EuMg3(BF4)8 (P1, no. 1) was studied in r²SCAN+rVV10 (remark: the magnetic order is undecided), where its magnetic moment per atom equals 0.2 μ_B/atom.

BaCu4Se2S (Cmcm) was studied in HSE06, where its calculated minimum vertical gap between the valence and conduction bands equals 1.13 eV and its calculated Eg^SOC equals 0.81 eV.

The (0001) face of ZnGa3Ge2As3Te (P-3m1, no. 164) was studied in r²SCAN+rVV10, where its specific surface energy equals 0.2 J m-2.

Within r2SCAN, Ca3GdPd11AuO16 (Cm, no. 8) is found to have a ΔEf of -1.4 eV per atom.

Within HSE06, LaYO2(CN2) (P2/m, no. 10) is found to have a calculated minimum vertical gap between the valence and conduction bands of 5.05 eV.

Within r2SCAN, the (110) surface of Pa3O (Immm) is found to have a specific surface energy of 1.5 J m-2.

A neutral Ga vacancy in Ca3Ga2V3O12 (Ia-3d) was studied in r2SCAN, where its net magnetic moment of the vacancy supercell relative to the pristine supercell equals -3 μ_B.

Within r²SCAN+rVV10, the (100) face of normal spinel magnesium indium sulfide (remark: may be polar) is found to have a specific surface energy of 0.8 J m-2.

Within r²SCAN+rVV10, Ba3Zn3(TeO6)(PO4)2 (P321, no. 150) is found to have a mass density of 5.22 g cm⁻³, a signed distance to the hull of all other phases (positive above) of 4 meV atom⁻¹ and a crystal binding energy relative to isolated atoms of 5.14 eV per atom.

calcium ferrite-type MgAl2O4 (Pnma) was studied in HSEsol, where its volume per atom equals 8 Å3/atom. Experiment gives MgAl2O4 (Fd-3m) a volume of 9.87 Å³/atom (diffraction).

Within HSE06, CsNbTeO6 (P312, no. 149) is found to have a volume per atom of 18 Å3/atom.

Within r2SCAN, the (112) face of Pt3AgSn6 (I4/mmm, no. 139) is found to have a vacuum work function of 4.2 eV.

Within G0W0 from r²SCAN, Ti6Sn4W3MoO32 (P1, no. 1) is found to have a one-shot GW band gap of 3.79 eV.

The (111) face of RhIr3Si2 (P-4m2, no. 115) was studied in r2SCAN, where its specific surface energy equals 2.3 J m-2.

MgMnAuTe6 (Pca21, no. 29) was studied in r2SCAN, where its magnetic moment per atom equals 0.0 μ_B/atom.

Within r²SCAN+U, Sc7W3O20 (P21212, no. 18) (remark: the magnetic order is undecided) is found to have a magnetic moment per atom of 0.0 μ_B/atom.

Within HSE06, NaLiMgSiTe4 (P21/c, no. 14) is found to have a ΔEf of -0.7 eV per atom.

Within HSE06, SnSi2O6 (C2/c) is found to have a ΔEf of -2.5 eV per atom.

Within r2SCAN, BaV4O10 (C2/m, no. 12) is found to have a calculated energy gap of 0.8 eV.

H at an interstitial site in ZnWN2 (P63/mmc, no. 194) was studied in a hydrogen-like model (on r²SCAN's band mass) (remark: a hydrogen-like estimate), where its depth of the donor charge transition level from the CBM equals 0.01 eV and its depth of the defect's deepest level from the nearer band edge equals 0.01 eV.

Na2Ca6Mn8Si15H3O42(BO3) (P1, no. 1) was studied in r²SCAN+U, where its ΔEf equals -2.8 eV per atom.

Ni6Sn2Si (P-62m, no. 189) was studied in r2SCAN, where its mass density equals 8.67 g cm⁻³, its signed distance to the hull of all other phases (positive above) equals 86 meV atom⁻¹, its crystal binding energy relative to isolated atoms equals 4.57 eV per atom and its DOS(EF) equals 0.26 per eV per atom.

Within HSE06, Si4O5(BO3)2 (P1) is found to have a calculated energy gap of 7.8 eV.

VMo2N5 (Cmcm, no. 63) was studied in r²SCAN+rVV10, where its magnetic moment per atom equals 0.0 μ_B/atom.

MgIn2Se2S2 (Imma, no. 74) was studied in r2SCAN, where its electronic dielectric permittivity εel (r2SCAN meta-GGA) equals 7.00.

Within r²SCAN+rVV10, a neutral S vacancy in Ba2FeS4 (P21/m) (S-rich) is found to have an E_f of 0.8 eV.

The (011) surface of Ni3In6Te (Fmm2) (no spin) was studied in r2SCAN, where its specific surface energy equals 0.6 J m-2.

Within r2SCAN, CeNi3 (Immm, no. 71) is found to have a K0 of 120 GPa.

The (001) surface of Zr2SbO3 (P4/nmm) (slab: large) was studied in RPBE, where its H adsorption energy (RPBE) equals 0.16 eV.

Within r2SCAN, Ta3B2C2 (P63/mmc, no. 194) is found to have a G of 199 GPa and a Young's modulus of 496 GPa.

Ni6Ge3Sb (Pmc21, no. 26) was studied in r2SCAN, where its K0 equals 162 GPa.

Within r²SCAN+rVV10, Al2Si7C7N2 (P3m1, no. 156) is found to have a magnetic moment per atom of 0.0 μ_B/atom.